Simulation summary

B4 Cr1 W3 [Imm2, orthorhombic], (100) surface plane, 6.1 Å thick film by DFT (r2SCAN) → surface formation energy 3.82 J m-2
S3 Sn1 Zr1 [Pnma, orthorhombic] by DFT (r2SCAN) → length of lattice vector a 9.458 angstrom, b-axis lattice constant 3.742 angstrom, unit-cell parameter c 14.09 angstrom, ρ 4.078 g/cm3, mean nearest-neighbour distance 2.568 angstrom, mean interatomic distance between zirconium and its 6 nearest neighbouring atoms 2.575 angstrom [expt.: a = 9.188, b = 3.717, c = 13.839 Å (diffraction, on the paper's own axes), density 4.302 g/cm³ (orthorhombic, calculated from X-ray cell)]
Cu7Zn2 [P-62m] by optPBE-vdW → density of states within about 0.4 eV of the Fermi energy 0.281 states/eV per atom
As1 In2 P1 [I2_12_12_1, orthorhombic], Hg_In defect (site 2 of 3), 1/16 substitution by DFT (LDA) (remark: doubtful) → total spin moment per cell 0.058 μ_B, maximum local spin moment 0.017 μ_B
In5 Ni1 [I4/mcm, tetragonal] by OFR2 → density of states within about 0.4 eV of the Fermi energy 0.343 states/eV per atom
Al1 V2 [I4/mmm, tetragonal], B_i⁰ defect, Al-rich case, periodic cell with 27 atoms by hybrid DFT (HSE06) (remark: doubtful: it includes the strain energy of another functional's geometry) → defect formation enthalpy ΔH_f 0.70 eV
Ag1 Cl6 Na1 [P-1, triclinic], S_Cl defect (3-fold site), 1/24 substitution by r²SCAN+D3(BJ) → substitution energy 2.17 eV
Ga2 Sn1 Sr1 Zn1 [Imm2, orthorhombic], (100) surface plane, 8.9 Å thick film by HISS → computed electronic band gap 0.00 eV
Re3 Ti5 [Pmm2, orthorhombic] by SG4 → E_form -0.23 eV atom⁻¹
BaScAu [P4/nmm], (100) surface, 12.0 Å film by hybrid DFT (HSE06) → computed electronic band gap 0.00 eV
Mg2ZnO3 [P4/mmm] by HSEsol → computed max. energy gap near E_F 3.999 eV, computed energy gap between occupied and unoccupied states 3.999 eV
Be1 Hg1 S2 [Pmn2_1, orthorhombic], (010) surface plane, 7.6 Å thick film by hybrid DFT (HSE06) → computed minimum direct energy gap 2.364 eV
Ge1 Mg1 O3 [P2_1/m, monoclinic] by r²SCAN+rVV10 → hole effective mass (harmonic mean over directions) 3.114 m0
Hf3Zr2CN4 [I4/mmm] by DFT (PBEsol) (remark: without LO-TO splitting) → top zone-centre optical mode 586 cm-1
Pt4S4Se3Te [Pm], neutral S vacancy (site 3 of 4), 24-atom cell by HSE06+D3(BJ) → density of states within about 0.4 eV of the Fermi energy 0.195 states/eV per atom
Fe2 Pd8 Sb1 [C2/m, monoclinic] by DFT (PBEsol) → average volume per atom 14.6 Å3/atom
Al1 Mo3 N6 W2 [P3m1, trigonal], V_Mo⁰ defect (site 3 of 3), 48-site supercell by r²SCAN+SOC → density of states within about 0.4 eV of the Fermi energy 0.522 states/eV per atom
Rb2SrCaAs2 [P-4m2], neutral Sr vacancy, 24-atom cell, from the pure elements by SevenNet-0+D3(BJ) (machine-learned potential) → defect formation enthalpy ΔH_f 2.55 eV
Fe2 Ge2 Y1 [I4/mmm, tetragonal], As_Ge defect, with 25% arsenic by DFT (LDA) → density of states within about 0.4 eV of the Fermi energy 0.912 states/eV per atom, total spin moment per cell 0.000 μ_B, maximum local spin moment 0.000 μ_B, spin polarisation in the vicinity of the Fermi level -8.48 %
Br2 Cl4 K2 S1 [I4/m, tetragonal] by hybrid DFT (HSE06) → E_form -0.92 eV atom⁻¹
Ag1 F5 Mg2 [Cmcm, orthorhombic], Br_F defect (site 3 of 3), 1/30 substitution by SevenNet-0 (machine-learned potential) → substitution energy 2.77 eV
Pd2NiTe6 [C2/m] by DFT (PBEsol) → computed electronic band gap 0.00 eV
V3S4 [P63/m] by PBEsol+DMFT → long-time d-shell moment in the paramagnet (maximum over sites) 0.444 μ_B, maximum equal-time d-shell moment 1.889 μ_B
SrPdMnGe2 [I-4m2], (100) surface, 8.5 Å film by HISS (remark: doubtful: it includes the strain energy of another functional's geometry) → surface formation energy 1.14 J m-2
Au4 Er1 [I4/m, tetragonal], (110) surface plane, 9.4 Å thick film by DFT (PBEsol) → density of states within about 0.2 eV of the Fermi energy 1.716 states/eV per atom, spin polarisation in the vicinity of the Fermi level -82.74 %, maximum local spin moment 2.546 μ_B
Cu4 Pd7 Ti1 [P-3m1, trigonal], (10-10) surface plane, 11.1 Å thick film by hybrid DFT (HSE06) (remark: doubtful: the cell's symmetry or starting geometry may have kept it from a lower structure) → vacuum work function 4.73 eV
Cs2Tl3Cl5 [C2/m], (010) surface, 4.6 Å film by HSEsol → computed electronic band gap 4.85 eV
KZnSb [P-6m2], Li substituting for Zn, 1 in 8 by hybrid DFT (HSE06) (remark: doubtful: it includes the strain energy of another functional's geometry) → substitution energy 0.32 eV
Hf2 S10 Ti2 Zr1 [C2/m, monoclinic], sheet, number of layers: 2 by r²SCAN+D3(BJ) → E_vac − E_CBM 5.66 eV
HfAg8 [I4/mmm] by DFT (PBEsol) → density of states within about 0.4 eV of the Fermi energy 0.524 states/eV per atom
Cd2Hg2SSe3 [P3m1] by DFT (PBEsol) → VRH shear modulus G 14.54 GPa, polycrystalline Young's modulus (Hill) 39.97 GPa, elastic tensor component C11 73.86 GPa, elastic tensor component C12 46.48 GPa, elastic tensor component C13 38.42 GPa, elastic tensor component C33 84.52 GPa
Ge3 Y1 [Cmcm, orthorhombic], (100) surface plane, 10.0 Å thick film by hybrid DFT (HSE06) (remark: doubtful: it includes the strain energy of another functional's geometry) → surface formation energy 1.27 J m-2